DFT results

Calculations on TiAgF6 (space group C2/m, #12) with r²SCAN+rVV10 yield a V/N of 13.7 Å³ per atom. In experiments on TiAgF6 (P-1), the volume is 14.10 Å³/atom (diffraction).